{"compound": "orthorhombic gallium antimonate", "space_group": "#65", "method": "PBEsol", "bulk modulus B [GPa]": 194}
{"compound": "(110) tetragonal Ba1 Ga3 Zn1 surface", "space_group": "#107", "method": "r²SCAN", "WF [eV]": 3.05}
{"compound": "triclinic Br2 Cl2 Te2", "space_group": "#1", "method": "r2SCAN+rVV10", "average volume per atom [Å³/atom]": 31.3}
{"compound": "tetragonal Be2 Cu1 Ga1 S4", "space_group": "#121", "method": "HSE06", "calculated direct band gap [eV]": 3.56, "calculated band gap including spin-orbit coupling [eV]": 3.39}
{"compound": "orthorhombic Hf3 N4 Zr1", "space_group": "#65", "method": "r²SCAN", "average volume per atom [Å³/atom]": 11.7}
{"compound": "Heusler Ru2TiSn", "space_group": "Fm-3m", "method": "the study of doping limits (r2SCAN, against HSE06's band edges)", "n-type doping limit below the CBM [eV]": 0.20, "p-type dopability limit above the valence band edge [eV]": -1.80}
{"compound": "BiGa24Al7N32", "space_group": "P1", "system": "no spin", "method": "r2SCANh", "calculated E_g [eV]": 2.04}
{"compound": "orthorhombic K1 O6 Ta1 W1", "space_group": "#46", "method": "HSE06", "calculated direct band gap [eV]": 4.98}
{"compound": "Sr3WO6", "space_group": "R-3", "method": "r2SCAN+rVV10", "density ρ [g cm⁻³]": 5.69, "signed distance to the hull of all other phases (positive above) [meV atom⁻¹]": 38, "cohesive energy [eV/atom]": 6.13}
{"compound": "orthorhombic calcium hafnium oxide", "method": "PBEsol", "density ρ [g cm⁻³]": 7.05, "signed distance to the hull of all other phases (positive above) [meV atom⁻¹]": -31}
{"compound": "(210) orthorhombic Ge1 Ni1 V1 surface", "space_group": "#62", "method": "r²SCAN", "r2SCAN E_ads(CH4, molecular) [eV]": -0.14}
{"compound": "Ba3Ti3O8", "space_group": "Cmcm", "method": "r²SCAN", "density ρ [g cm⁻³]": 5.64, "signed distance to the hull of all other phases (positive above) [meV atom⁻¹]": 15, "cohesive energy [eV/atom]": 6.31, "electronic DOS g(E_F) [per eV per atom]": 0.23}
{"compound": "triclinic Nb1 O48 Si23", "space_group": "#1", "method": "r²SCAN", "density ρ [g cm⁻³]": 2.66, "signed distance to the hull of all other phases (positive above) [meV atom⁻¹]": 31, "cohesive energy [eV/atom]": 6.45}
{"compound": "triclinic Hf12 Nb1 O32 Sn3", "space_group": "#1", "method": "HSE06", "calculated E_g [eV]": 1.97}
{"compound": "tetragonal Ge1 I6 Tl4", "space_group": "#128", "method": "HSE06", "calculated direct band gap [eV]": 2.61, "calculated band gap including spin-orbit coupling [eV]": 1.95}
{"compound": "β-zinc diphosphide", "method": "HSE06", "E_f [eV/atom]": -0.33, "experiment": "ZnP2 (tetragonal, P41212): formation enthalpy -101.7 kJ/mol (298 K)"}
{"compound": "triclinic S1 Te1 Tl1", "space_group": "#1", "method": "HSE06 with spin-orbit coupling where it matters, averaged at 300 K, over all directions", "HSE06 mean hole effective mass m_h* [m₀]": 0.34}
{"compound": "defect chalcopyrite zinc gallium sulfide", "space_group": "#82", "method": "an optimally tuned hybrid (PBE-based)", "tuned short-range Hartree–Fock exchange fraction [%]": 29.2, "spatial spread of the Wannier orbital on which the hybrid functional is tuned [Å²]": 2.02}
{"compound": "(100) tetragonal Nb1 O8 Pr2 Sb1 surface", "space_group": "#119", "method": "the study of adsorption in HSE06+D4 (starting from r2SCAN's structures)", "OH adsorption energy (HSE06+D4) [eV]": 2.04}
{"compound": "monoclinic S1 Se2 Zn3", "space_group": "#9", "method": "r2SCAN+rVV10", "E_f [eV/atom]": -0.87}
{"compound": "Rb2HfSe3", "space_group": "Cmcm", "method": "r2SCAN+rVV10", "E_f [eV/atom]": -1.57}
{"compound": "rhombohedral silver rhodanide", "space_group": "#160", "method": "r²SCAN", "average volume per atom [Å³/atom]": 22.7, "experiment": "AgSCN (C2/c): volume 17.71 Å³/atom (diffraction)"}
{"compound": "(111) bixbyite indium sesquioxide surface", "space_group": "#206", "method": "r2SCAN+rVV10", "surface energy γ [J/m^2]": 1.20}
{"compound": "monoclinic Al11 Ga1 Mg17", "space_group": "#8", "system": "Co_i", "method": "r²SCAN", "binding energy E_b of one inserted Co atom [eV]": -0.28, "lattice volume expansion due to a single cobalt interstitial [Å^3]": 12.8, "total magnetic moment of the cell with one extra Co atom relative to the pristine cell [Bohr magnetons]": 0.00}